HSE06@PBE gives In2GaAlO6 in No. 8 (-3% [010] uniaxial strain) a calculated smallest direct gap of 3.185 eV.

GGA-PBE gives Al2AsSb in P3m1 a calculated smallest direct gap of 0.237 eV.

GFN1-xTB (tight binding) gives GeSi2N4 in No. 74 (-2.4% biaxial strain parallel to (001), zero out-of-plane strain) a calculated smallest direct gap of 1.526 eV.

HSE06@PBE predicts that Cs2K3AgO2Te in No. 115 has a calculated smallest direct gap of 2.593 eV.

PW91 gives cubic BaF2 in Fm-3m (-3% biaxial strain in the (110) plane) a calculated smallest direct gap of 6.886 eV. In experiments on unstrained BaF2 (fluorite, Fm-3m), the smallest direct gap is 11.0 eV (single crystal, Γ15-Γ1 interband transition, above exciton peak, reflection spectra).

HSE06 hybrid DFT predicts that stannite Cu2CdSnSe4 (-2.4% biaxial strain parallel to (001), zero out-of-plane strain) has a calculated smallest direct gap of 0.711 eV. When unstrained Cu2CdSnSe4 (I-42m) is measured, the band gap is 0.96 eV.

DFT-LDA predicts that Na2TaNbO6 in No. 146 has a calculated smallest direct gap of 4.146 eV.

GGA-PBEsol gives a 2D slab of Hf3TiSSe7 (remark: doubtful: the gap is so narrow that the bands may be crossed or inverted) a calculated smallest direct gap of 0.096 eV.

DFT-LDA predicts that SrZnF4 in No. 123 has a calculated smallest direct gap of 4.015 eV.

HSE06 hybrid DFT gives 4H-SiC ((11-20)-plane biaxial strain: -1.6%) a calculated smallest direct gap of 4.435 eV. When unstrained SiC (cubic, F-43m) is measured, the smallest direct gap is 6.0 eV (300 K).

HSE06 hybrid DFT gives HfSSe in No. 11 (+1.6% strain along [001], no Poisson relaxation) a calculated smallest direct gap of 1.498 eV.

HSE06 hybrid DFT predicts that Mg2CdZn5O8 in No. 8 has a calculated smallest direct gap of 2.474 eV.

HSE06@PBE gives Zn4SSeTe2 in Cm a calculated smallest direct gap of 1.276 eV.

GGA-PBEsol predicts that MgCdZn2Te4 in No. 8 ((001)-plane biaxial strain: -1.5%) has a calculated smallest direct gap of 1.230 eV.

r2SCANh gives SnS2 in No. 205 a calculated smallest direct gap of 0.196 eV. As measured, SnS2 (P-3m1) has a smallest direct gap of 2.88 eV (optical measurement).

PBE0@PBE predicts that α-MoO3 in Pnma (+3.6% shear strain between [010] and [100]) has a calculated smallest direct gap of 4.949 eV. Measurements on MoO3 (orthorhombic alpha-MoO3, Pnma) find a smallest direct gap of 3.2 eV (nanostructure, diffuse reflectance spectroscopy).

DFT-LDA gives alpha-quartz SiO2 ((0001)-plane biaxial strain: +0.8%) a calculated smallest direct gap of 6.198 eV. When unstrained SiO2 (P42/mnm) is measured, the optical gap is 8.75 eV (single crystal, 290 K, optical absorption threshold).

HSE06@PBE predicts that cubic WO3 (-2% [001] uniaxial strain) has a calculated smallest direct gap of 3.201 eV. Experiment gives unstrained WO3 (P21/c) a smallest direct gap of 3.5 eV (direct optical gap, photoelectrochemical).

GGA-PBE predicts that Pb2SeS in P4/mmm (+2.4% uniaxial strain along [001]) has a calculated smallest direct gap of 0.387 eV. In the lab, unstrained PbS0.5Se0.5 (alloy, Fm-3m) shows a band gap of 0.33 eV (300 K).

HSE06@PBE gives GaAl2Sb3 in Imm2 a calculated smallest direct gap of 1.602 eV.

HSE06@PBE predicts that La5YO9 in R3 has a calculated smallest direct gap of 5.779 eV.

GGA-PBEsol predicts that Sn2GeTe3 in P-3m1 (+2% biaxial strain in the (0001) plane, other dimensions held) (remark: doubtful: the gap is so narrow that the bands may be crossed or inverted) has a calculated smallest direct gap of 0.062 eV.

HSE06 hybrid DFT gives a 2D slab of BiTeCl a calculated smallest direct gap of 2.736 eV.

B3LYP predicts that WMoTe4 in P-6m2 has a calculated smallest direct gap of 1.891 eV.